{"compound": "HfNbV₂N₄", "space_group": "P4/mmm", "method": "PBEsol+DMFT", "calculated E_g [eV]": 0.0}
{"compound": "Hf₃VCo₄", "space_group": "P4/mmm", "system": "biaxial ε_∥ = -2%, (001) plane", "method": "DFT-HSE06", "calculated E_g [eV]": 0.0}
{"compound": "TiHf2TaSi4", "space_group": "Pmmm", "system": "-1.5% uniaxial strain along [100]", "method": "DFT-r2SCAN", "calculated E_g [eV]": 0.0}
{"compound": "1T-PtSe2", "space_group": "P-3m1", "system": "+1% uniaxial strain along [11-20], other dimensions held", "method": "HSE06+D3(BJ)", "calculated E_g [eV]": 0.0, "measured": "PtSe2 (1T, P-3m1): band gap 0.62 eV (film, bilayer, scanning tunneling spectroscopy)"}
{"compound": "La₂Zr₂O₇ pyrochlore", "method": "SCAN", "calculated E_g [eV]": 4.6}
{"compound": "Sc₄AuAg₂Cd", "space_group": "R-3m", "system": "+2% [0001] uniaxial strain", "method": "DFT-HSE06", "calculated E_g [eV]": 0.0}
{"compound": "Pb7SSe5Te", "space_group": "R3m", "method": "DFT-r2SCAN", "calculated E_g [eV]": 0.7}
{"compound": "Co2Pt4AuCu", "space_group": "P4mm", "method": "DFT-r2SCAN", "calculated E_g [eV]": 0.0}
{"compound": "SrLa₂SnO₆", "space_group": "R3", "method": "DFT-HSE06", "calculated E_g [eV]": 5.1}
{"compound": "C₃H₇NO₂S", "space_group": "P2₁2₁2₁", "method": "HSE06+D3(BJ)", "calculated E_g [eV]": 6.2, "measured": "optical gap 4.68 eV (powder, UV transmission in KBr pellet)"}
{"compound": "CdSiP₂ chalcopyrite", "method": "mTASK", "calculated E_g [eV]": 2.3, "measured": "band gap 2.2 eV (chalcopyrite, 298 K)"}
{"compound": "ZrNbCN", "space_group": "Pmma", "system": "biaxial ε_∥ = +1%, (001) plane", "method": "HISS", "calculated E_g [eV]": 0.0}